First-principles data

HfZrTi2Ge2 (space group Fmm2) by r2SCAN => average volume per atom 17.9 A^3/atom
hexagonal HfBe<sub>2</sub> (space group P6/mmm), Nb<sub>Hf</sub> center, 1 in every 12 substituted by r2SCAN => lattice parameter a 3.773 Å, lattice constant c 3.147 Å, doped-site bond distance d<sub>avg</sub>, averaged over the 12 nearest neighbours 2.636 Å, volume change per atom -1.003 %
triclinic VHf<sub>2</sub>Te<sub>6</sub> (space group P-1), In<sub>V</sub> center, 1 in every 4 substituted by MS-PBEl (remark: doubtful: it includes the strain energy of another functional's geometry) => substitution energy 1.13 eV
hexagonal LuTeH (space group P-6m2) by HSE06 => calculated E<sub>g</sub> 2.10 eV
MAX-phase GaMo<sub>2</sub>C, Zn<sub>Ga</sub> center, 1 in every 8 substituted by r2SCAN+SOC => substitution energy 0.33 eV
SnS2 (space group R-3m), Rh substituting for Sn (site 2 of 2), 1 in 12 by r2SCAN+rVV10 => net spin magnetisation per cell 1 μB, largest on-site spin moment 0.185 μB
(010) orthorhombic Sn<sub>2</sub>Ir<sub>2</sub>Ba surface (space group Fddd), 11.5 Å slab by PET-OMAD-S (machine-learned potential) => surface energy γ 1.08 J m⁻²
beta-TaNO (space group P21/c), Pt substituting for Ta, 1 in 8 by DSH => calculated max. energy gap near E<sub>F</sub> 2.144 eV, calculated HOMO-LUMO gap 2.144 eV, net spin magnetisation per cell 1 μB, largest on-site spin moment 0.644 μB; vs measured: undoped TaNO (P21/c): band gap 2.4 eV (powder, diffuse reflectance)
(100) orthorhombic TlK<sub>2</sub>PO<sub>4</sub> surface (space group Imm2), 14.2 Å slab by HSE06 => surface energy γ 0.40 J m⁻²
rhombohedral Pd<sub>3</sub>Se<sub>4</sub> (space group R-3m), Te<sub>Se</sub> center (site 1 of 2), 1 in every 16 substituted by r2SCAN+D3(BJ) => lattice parameter a 3.765 Å, lattice constant c 33.59 Å, doped-site bond distance d<sub>avg</sub>, averaged over the 3 nearest neighbours 2.638 Å, volume change per atom 1.266 %
InSbSe<sub>3</sub>, Sb<sub>In</sub> (q = 0) center in a sheet, calculated in a cell of 35 atoms by TM (remark: doubtful) => EA 4.41 eV
(010) orthorhombic CrPdO<sub>4</sub> surface (space group Cmmm), 9.5 Å slab by AM05 => total magnetic moment per atom 0.17 Bohr magnetons per atom
ZrTiSe2Te2 (space group Pm), sheet, 1 layer by r2SCAN+D3(BJ) => formation energy -1.07 eV atom⁻¹
rhombohedral Zn<sub>6</sub>MgS<sub>7</sub> (space group R3m), Cl<sub>S</sub> center (site 7 of 7), 1 in every 21 substituted by HSE06 => calculated max. energy gap near E<sub>F</sub> 2.916 eV, calculated HOMO-LUMO gap 0.000 eV
monoclinic Zn<sub>4</sub>LaMg<sub>8</sub> (space group C2/m), Li<sub>Mg</sub> center (12-fold site), 1 in every 16 substituted by PET-OMat-S (machine-learned potential) => substitution energy -0.17 eV
(100) tetragonal PbSe<sub>2</sub> surface (space group I4/mcm), 12.8 Å slab by HSE06 => EA 4.59 eV
tetragonal Nb<sub>2</sub>TiSi<sub>2</sub> (space group P4/mbm), In<sub>Si</sub> center, 1 in every 12 substituted by r2SCAN => lattice parameter a 6.724 Å, lattice constant c 3.509 Å, doped-site bond distance d<sub>avg</sub>, averaged over the 9 nearest neighbours 2.720 Å, volume change per atom 2.149 %
monoclinic GaPt<sub>2</sub>Zr<sub>2</sub> (space group C2/c) by HSEsol => DOS within ~0.2 eV of E<sub>F</sub> 0.641 states/eV per atom
rhombohedral MnHgO<sub>3</sub> (space group R-3), Mn<sub>i</sub> (q = 0) center, calculated in a cell of 30 atoms by LDA+U (remark: doubtful: the moment doesn't fit the electron count, so bands are partly filled on this k-mesh) => calculated max. energy gap near E<sub>F</sub> 0.592 eV, calculated HOMO-LUMO gap 0.000 eV
(110) tetragonal InZnLa<sub>2</sub> surface (space group P4/mmm), 10.6 Å slab by r2SCAN (remark: doubtful: the cells may differ in a second way, such as a distortion that only some of them made, so their differences needn't come from the stated change) => DOS within ~0.2 eV of E<sub>F</sub> 0.804 states/eV per atom
NaCdAs (space group Pnma), (001) surface, 8.0 Å film by PBEsol => EA 3.04 eV
(100) tetragonal AgAu<sub>3</sub> surface (space group I4/mmm), 8.1 Å slab by r2SCAN+SOC => electron work function 4.82 eV
(10-10) hexagonal Al<sub>3</sub>PtY<sub>3</sub>Si<sub>2</sub> surface (space group P-62m), 17.8 Å slab by LDA (remark: doubtful: it includes the strain energy of another functional's geometry) => surface energy γ 1.42 J m⁻²
(110) tetragonal GaZn<sub>2</sub>Ca<sub>3</sub> surface (space group P4/mmm), 10.2 Å slab by r2SCAN => electron work function 3.00 eV